First-principles data

1. Cd3 Hg1 S2 Te2 (Pm): PBE0 theoretical band gap 1.21 eV
2. rocksalt MgTe: TPSS median ħω of optical transitions 4.403 eV
3. In3Al2Sb5 (C2/m): DFT-r2SCAN mean distance between the antimony site and the 6 closest atoms 2.980 Å
4. Ba5 In8 La2 Sr1 (I4/mmm), +1% biaxial strain in the (100) plane: HSE03 theoretical band gap 0.00 eV
5. Nb1 Pt1 S6 Sn1 (P3m1), at 1 GPa: DFT-HSE06 theoretical band gap 0.00 eV
6. Ga2 Hg1 Mn1 Sr1 (P4/mmm): SevenNet-0 (machine-learned potential) volume 23.0 Å³/atom
7. B3 Mn5 (I4/mcm): MACE-MPA-0 (machine-learned potential) lowest ω_opt(Γ) (< 0 if imaginary) 148.0 cm⁻¹
8. B2 Ge2 H12 N2 (P2_1/c): DFT (LDA) theoretical min. direct gap 3.888 eV
9. Co1 Mn2 Ni1 Pt2 (P4mm): r2SCAN+rVV10 (remark: not the ground state) magnetization M 1.92 μB/atom
10. Al1 N4 Sc1 Y2 (C2/m): DFT-PBEsol G_VRH 114.7 GPa, aggregate Young's modulus Y (VRH) 286.0 GPa, Hill-averaged Poisson ratio 0.247, vL (polycrystal) 8.059 km/s, polycrystalline transverse sound velocity 4.670 km/s
11. As2STe2 (R-3m): optB88-vdW (remark: doubtful) hole conductivity effective mass (directional harmonic mean) 0.304 m_e
12. C12H4I4O2S4 (P-1), at 1.5 GPa: HSE06+D3(BJ) volume 15.2 Å³/atom; vs experiment: C12H4I4O2S4 (P-1) at ambient pressure: volume 17.76 Å³/atom (300 K, diffraction)